{"compound": "SbVC2", "space_group": "P6_3mc", "method": "PBE", "remark": "doubtful: the gap is so narrow that the bands may be crossed or inverted", "theoretical band gap [eV]": 0.07}
{"compound": "CuAlSiO4", "space_group": "I2_12_12_1", "system": "at p = 3 GPa", "method": "HSE03", "theoretical band gap [eV]": 2.66}
{"compound": "proustite silver thioarsenite", "experiment": "band gap 1.85 eV (proustite, powder, diffuse reflectance spectroscopy)", "method": "LDA", "theoretical band gap [eV]": 0.97}
{"compound": "lithium hexafluorostannate", "space_group": "P-31m", "system": "+1% [11-20] uniaxial strain", "method": "r2SCAN", "theoretical band gap [eV]": 6.30}
{"compound": "yttrium(III) selenide", "space_group": "Pnma", "system": "+2% (001) biaxial strain, out-of-plane dimension fixed", "method": "HSE06@PBE", "theoretical band gap [eV]": 1.29}
{"compound": "MgSnO2", "space_group": "P4mm", "method": "rev-vdW-DF2", "theoretical band gap [eV]": 1.64}
{"compound": "Zr4WC5", "space_group": "R-3m", "system": "under biaxial strain of -1% in the (0001) plane", "method": "r2SCAN", "theoretical band gap [eV]": 0.00}
{"compound": "HfO2", "space_group": "P42/nmc", "experiment": "HfO2 (amorphous): band gap 5.7 eV (electron energy loss spectroscopy)", "method": "PBEsol", "theoretical band gap [eV]": 4.68}
{"compound": "InBP2", "space_group": "P-4m2", "system": "+1% biaxial strain in the (001) plane", "method": "LAK", "theoretical band gap [eV]": 0.98}
{"compound": "ScNbSi2", "space_group": "Pmn2_1", "system": "under biaxial strain of +2.4% in the (010) plane", "method": "B3LYP", "theoretical band gap [eV]": 0.00}
{"compound": "PbCdBr4", "system": "atomically thin sheet, +1% equibiaxial in-plane strain", "method": "HSE06", "theoretical band gap [eV]": 4.01}
{"compound": "Zr4CrN5", "space_group": "I4/m", "method": "LDA", "theoretical band gap [eV]": 0.00}
{"compound": "FeSi-type ruthenium monosilicide", "experiment": "band gap 0.26 eV (electrical transport)", "method": "HSE06", "theoretical band gap [eV]": 0.76}
{"compound": "scheelite strontium tungstate", "system": "+3.6% [001] uniaxial strain", "method": "GW (G₀W₀@PBE)", "theoretical band gap [eV]": 6.58}
{"compound": "theta-aluminum oxide", "space_group": "C2/m", "system": "+2.4% [001] uniaxial strain", "experiment": "unstrained Al2O3 (θ, C2/m): band gap 7.4 eV", "method": "PBE", "theoretical band gap [eV]": 4.55}
{"compound": "In3GaN4", "space_group": "Pm", "system": "+2% [010] uniaxial strain", "method": "PBEsol", "remark": "doubtful: the gap is so narrow that the bands may be crossed or inverted", "theoretical band gap [eV]": 0.05}